Calculated properties

We ran PBE on Ruddlesden-Popper Sr2TiO4 in I4/mmm (+2% biaxial strain in the (110) plane) and found that its atomic volume is 14.3 Å^3/atom. In experiments on unstrained Sr2TiO4 (I4/mmm), the volume is 13.58 Å³/atom (diffraction).
When ordered Mg0.5Zn0.5O in R3m, no. 160 ((0001) biaxial strain, ε = -1.2%) is calculated with PET-OMAD-S (machine-learned potential), the atomic volume is 11.7 Å^3/atom.
We ran SevenNet-l3i5 (machine-learned potential) on BaNbO6SrTi in F-43m, no. 216 and found that its atomic volume is 13.4 Å^3/atom.
When LiSc in P4/mmm, no. 123 is calculated with r²SCAN+D3(BJ) (remark: doubtful: it relaxed to a cell whose proportions differ from the given one's by over 8%), the atomic volume is 21.8 Å^3/atom.
When ordered Ge0.5625Si0.4375 in Pm, no. 6 ((100) biaxial strain, ε = -1.2%) is calculated with Tersoff (force field), the atomic volume is 21.1 Å^3/atom.
When fluorite-type Al2Cu (at p = 5 GPa) is calculated with PBEsol, the atomic volume is 14.9 Å^3/atom. Measurements on Al2Cu (I4/mcm) at ambient pressure find a volume of 14.96 Å³/atom (diffraction).
When AlO6Pb2Ta in P4/mmm, no. 123 is calculated with MACE-MPA-0 (machine-learned potential), the atomic volume is 12.7 Å^3/atom.
We ran r2SCAN on ordered CdS0.5Se0.5 in P3m1, no. 156 (at p = 2 GPa) and found that its atomic volume is 26.3 Å^3/atom.
We ran PET-OMat-S (machine-learned potential) on ordered Ga0.5Al0.5N in P3m1, no. 156 and found that its atomic volume is 11.2 Å^3/atom.
We ran PET-OMat-S (machine-learned potential) on Co2Ni3Si10 in Immm, no. 71 and found that its atomic volume is 13.0 Å^3/atom.
We ran LDA on As2PbSi in R3m, no. 160 (at p = 4.5 GPa) (remark: doubtful: the cell's symmetry or starting geometry may have kept it from a lower structure) and found that its atomic volume is 24.1 Å^3/atom.
We ran MACE-MPA-0 (machine-learned potential) on Ni5Pd3Si8 in Pm, no. 6 ((010) biaxial strain, ε = +1.5%) and found that its atomic volume is 13.2 Å^3/atom.
When AlAsGa5P5 in Cm, no. 8 ((001) biaxial strain, ε = -1%) is calculated with MACE-MPA-0 (machine-learned potential), the atomic volume is 21.0 Å^3/atom.
When MgZrOs2C4 in P4mm (+2% biaxial strain in the (110) plane) is calculated with CHGNet 0.3.0 (machine-learned potential), the atomic volume is 12.4 Å^3/atom.
When As2GaIn2Sb in Cm, no. 8 ((100) biaxial strain, ε = +0.8%) is calculated with r2SCAN, the atomic volume is 28.9 Å^3/atom.
We ran PET-OMat-S (machine-learned potential) on MnZnS2 in Cm (-0.5% biaxial strain in the (001) plane) and found that its atomic volume is 21.0 Å^3/atom.